## Au₂Zn₂Al in #13
HISS results
average DOS within approximately ±0.4 eV of the Fermi level: 0.238 states/eV per atom

## Mn4Co3Ni in I4/mmm
HSE12 results
calculated energy band gap: 0.00 eV

## (110) CaLaInGa surface in #216, 5.3 Å thick film
DFT-PBEsol results
average DOS within approximately ±0.2 eV of the Fermi level: 1.000 states/eV per atom

## (010) Rb₂CaSn₂Se₄ surface in #12, 8.3 Å thick film
mBEEF results
electron affinity (EA): 3.02 eV

## La4RuCu2Au in Pmm2
r2SCAN+SOC results
average volume per atom: 25.5 Å^3/atom

## (001) CrB-type YSi surface in #63, 22.8 Å thick film
DFT-r2SCAN results
surface energy σ: 1.23 J/m2

## (112̄0) Sr₃Bi₂ surface in #164, 14.1 Å thick film
PET-OMAD-S (machine-learned potential) results
surface energy σ: 0.47 J/m2

## TiCo in #62
MACE-MPA-0 (machine-learned potential) results
formation enthalpy: -0.35 eV/atom
experimental value: TiCo (Pm-3m): formation enthalpy = -82.6 kJ/mol (298 K, direct synthesis calorimetry)